First-principles data

Compound; Space group; Case; Functional; Remark; Mean atomic volume [A^3/atom]; measured
Cd2Al2O5; Ima2; -; r²SCAN; -; 11.1; -
Ge2BiInTe5; Cm; -; PET-OMat-S (machine-learned potential); -; 33.6; -
Ga2AlN3; I-4m2; external pressure of 2.5 GPa; r²SCAN; -; 11.0; -
Ta2V2WMo; P4mm; -; r2SCAN+rVV10; -; 15.5; -
RhPTe; P213; -; r²SCAN; -; 18.6; -
MgCd2Se3; Cmc21; (001)-plane biaxial strain: +1%; HSE06; -; 28.4; -
α-cristobalite aluminum orthophosphate; -; -; PBEsol; -; 15.3; AlPO4 (P3121): volume = 12.86 Å³/atom (diffraction)
MnNi2; Fd-3m; -; PBEsol; not the ground state; 11.7; -
MgCaSe2; R3m; -; GAM; -; 32.0; -
TiP-type ZrAs; P63/mmc; at 5 GPa; PBEsol; -; 19.2; ZrAs (P63/mmc) at ambient pressure: volume = 20.16 Å³/atom (diffraction)
Nb4VGe; Amm2; -; PET-MAD-S 1.6 (machine-learned potential); -; 16.8; -
Cu3Al5; Fmm2; -; EAM (force field); -; 15.1; -
Heusler MnCo2Ge; -; +0.8% uniaxial strain parallel to [111]; HSE06; -; 11.8; -
In2Ga2As3Sb; P3m1; external pressure of 2 GPa; GFN1-xTB (tight binding); -; 25.7; -
HgAlTlSnBr4; Cm; -; PBEsol; -; 30.3; -
CdAg2SnS4; I-4; -; PET-OMat-S (machine-learned potential); -; 25.2; -
Sr2CaAl; P4mm; -; PBEsol; -; 37.7; -
LaPdMnGe2; I-4m2; (110)-plane biaxial strain: +1%; r2SCAN+rVV10; -; 19.5; -
AlF3; Pm-3m; -; r²SCAN; -; 11.6; AlF3 (R-3c): volume = 10.92 Å³/atom (diffraction)
SiSn; P63mc; -2% biaxial strain in the (0001) plane; PET-OMAD-S (machine-learned potential); -; 26.2; -
PdGaIn4; P4/mmm; -; PET-OMat-S (machine-learned potential); -; 24.3; -
MgV2O6; C2/m; -; PET-OMAD-S (machine-learned potential); -; 13.1; volume = 11.28 Å³/atom (diffraction)
Ca2PtPd; P4/mmm; -; TM; -; 20.8; -
TaNb3Se2; P4mm; +1.5% biaxial strain in the (001) plane; r2SCAN+D3(BJ); -; 19.0; -